Formula & Space group & System & experimental value & Method & Remark & Result \\
\hline
Li$_{12}$Ca$_{2}$La$_{2}$Te$_{3}$ & R$\bar{3}$m, #166 & - & - & r2SCAN, for the best-conducting or the mean polarisation & above a zero of ε1 at 2.54 eV that is too damped to count & energy of the lowest-lying plasmon mode for the most conducting or the mean polarization 9.67 eV \\
Zn$_{3}$As$_{2}$ & I4$_{1}$/acd, #142 & temperature: 300 & - & Boltzmann equation in r2SCAN+rVV10 & - & mean relative phonon linewidth at 300 K (dispersion-corrected r2SCAN) 9.6 % \\
NiMoN$_{2}$ & P6$_{3}$/mmc, #194 & compare: mixture & - & RPBE & - & RPBE band gap 0.00 eV \\
BaSnP$_{2}$S$_{6}$ & P2$_{1}$, #4 & (100) surface plane & - & DFT-r2SCAN & - & surface energy per unit area 0.2 J/m2 \\
Mg$_{2}$Zn$_{5}$Al$_{2}$O$_{14}$H$_{14}$Br$_{4}$Cl$_{2}$F$_{4}$ & P1, #1 & - & - & r2SCAN+rVV10 & - & cell volume per atom 12 A^3/atom \\
ScTi$_{2}$N$_{3}$ & Immm, #71 & - & - & DFT-PBEsol & - & bulk modulus B$_{0}$ 270 GPa \\
Y$_{2}$ThSi$_{12}$O$_{4}$ & R$\bar{3}$m, #166 & - & - & DFT-r2SCAN & - & bulk modulus B$_{0}$ 109 GPa \\
Rb$_{2}$AgTaSe$_{4}$ & Fddd, #70 & - & - & DFT-HSE06 & - & calculated energy gap 3.0 eV \\
K$_{2}$LiAsO$_{4}$ & Pbca, #61 & - & - & DFT-HSE06 & - & calculated minimum direct band gap 5.45 eV \\
Tl$_{2}$HgS$_{4}$ & P2$_{1}$2$_{1}$2$_{1}$, #19 & - & - & r2SCAN+rVV10 & - & magnetic moment per atom 0.0 Bohr magnetons per atom \\
BeGa2GeN4 & Pc & - & - & r2SCAN+rVV10 & - & bulk modulus B$_{0}$ 205 GPa \\
HgAs$_{2}$ & P4$_{3}$2$_{1}$2, #96 & - & - & DFT-HSE06 & - & calculated energy gap 0.9 eV \\
Ni$_{3}$GeO$_{8}$ & R$\bar{3}$m, #166 & temperature: 300 & - & DFT-r2SCAN & - & c-axis lattice thermal conductivity at 300 K from the Boltzmann transport equation with r2SCAN 61.42 W m⁻¹ K⁻¹; κ$_{L}$(isotopically pure)/κ$_{L}$(natural) − 1 (r2SCAN, 300 K) 7.2 % \\
AgHg2InS4 & I-42m & - & - & r2SCAN+rVV10 & - & cell volume per atom 25 A^3/atom \\
ZnSi$_{7}$P$_{2}$ & P$\bar{4}$m2, #115 & temperature: 300, grain: 20 & - & DFT-r2SCAN & - & lattice contribution to the thermal conductivity at 300 K, maximized over direction (Boltzmann equation, r2SCAN functional) 46.96 W m⁻¹ K⁻¹; direction-averaged phonon thermal conductivity of the isotopically pure crystal at 300 K from the Boltzmann transport equation with r2SCAN 40.07 W m⁻¹ K⁻¹; four-phonon scattering rate of heat-carrying phonons normalized to their total rate at 300 K (Boltzmann equation, r2SCAN functional) 5.5 %; cutoff MFP giving half of the total lattice thermal conductivity at 300 K by the BTE with the r2SCAN meta-GGA 197.6 nm; lattice thermal conductivity κ$_{a}$ at 300 K from r2SCAN BTE calculations 46.96 W m⁻¹ K⁻¹; κ$_{L}$ along b at 300 K (r2SCAN, phonon BTE) 46.96 W m⁻¹ K⁻¹ \\
tetragonal LiBO$_{2}$ & - & - & - & time-dependent r2SCAN & - & energy of the dominant peak in the electron energy-loss spectrum from time-dependent DFT 26.1 eV \\
PdAsSe & Pbcn, #60 & - & PdAsSe (P213): volume = 18.87 Å³/atom (diffraction) & r2SCAN+rVV10 & - & cell volume per atom 21 A^3/atom \\
KBaSnNb$_{3}$O$_{9}$ & P3m1, #156 & - & - & DFT-r2SCAN & - & spin polarization of the current (negative for minority spin) 0.00 %; lowest intraband plasma frequency over all polarization directions 3.17 eV; max. eigenvalue of the ω$_{p}$ tensor 3.55 eV; ρλ product 22.8 10⁻¹⁶ Ω m²; best-axis resistivity scaling figure of merit ρ$_{0}$ × λ 21.7 10⁻¹⁶ Ω m²; highest ρλ among the transport axes 25.5 10⁻¹⁶ Ω m² \\
Rb2Na2Sn2Sb2BrCl & R3m & - & - & strained cells' levels (r2SCAN, without spin-orbit coupling) & - & electron deformation potential 2.1 eV \\
Si$_{3}$O$_{6}$At & C2/m, #12 & - & - & DFT-r2SCAN & - & E$_{f}$ -2.7 eV/atom \\
Ti$_{4}$N$_{3}$ & I4/mmm, #139 & - & - & anisotropic Eliashberg theory in r2SCAN & - & Tc within anisotropic Migdal-Eliashberg theory at the r2SCAN level 4.4 K \\
AlN & - & wavelength: 193, thickness: 2000, diameter: 80, bias: 5, gap: HSE06, bands: semilocal & - & AMSET (on r2SCAN's bands) & - & electron mobility in the photodiode 815.2 cm² V⁻¹ s⁻¹; μ$_{h}$ (photodiode) 83.7 cm² V⁻¹ s⁻¹ \\
β-NaFeO2-type CdGeN$_{2}$ & - & - & - & DFT-r2SCAN & - & density ρ 6.74 g/cm3; energy relative to competing phases -7 meV/atom; crystal binding energy relative to isolated atoms 3.74 eV/atom \\
Zr2H3Se & P-3m1 & - & - & DFT-PBEsol & - & shear modulus 30 GPa; Young's modulus E 77 GPa \\